First-principles data

Crystal; Symmetry; Case; Functional; Calculated band gap [eV]; lab value
cubic SrTiO₃; No. 221; -; HSE06; 3.29; band gap = 3.25 eV (perovskite, ellipsometry)
Ge₃Si₃N₈; No. 9; +2.4% biaxial strain in the (001) plane; PBE; 2.68; -
BiNO₄; No. 141; -; HSE06@PBE; 4.17; -
Sr₄Sb₂O; No. 139; on the lattice of Sr4As2O; r2SCANh; 1.57; -
La₂Sc₂InGa₂N₇; No. 44; on the lattice of Y2Sc2InGa2N7; PBE; 0.33; -
Si₂N₂O; No. 36; -4.5% biaxial strain in the (001) plane; PBE+D4; 5.53; -
GeS; Cmcm; -; GLLB-SC; 0.91; GeS (orthorhombic, Pnma): band gap = 1.65 eV (direct)
strontium chromium oxide (SrCrO₄); No. 141; on the lattice of CaCrO4; PBEsol; 2.34; unstrained SrCrO4 (P21/c): band gap = 2.44 eV (powder, UV-visible diffuse reflectance)
strontium zirconium hafnium oxide (Sr₂ZrHfO₆); No. 87; -; HSE06@PBE; 5.77; -
Al2B2N3P; Pmm2; at 0.5 GPa; HSE06@PBE; 2.23; -
intermetallic Co₃Pt₂Cu₃; No. 99; +1.8% shear strain between [001] and [110]; PBEsol; 0.00; -
orthorhombic NiGe; Pnma; -; PBEsol; 0.00; -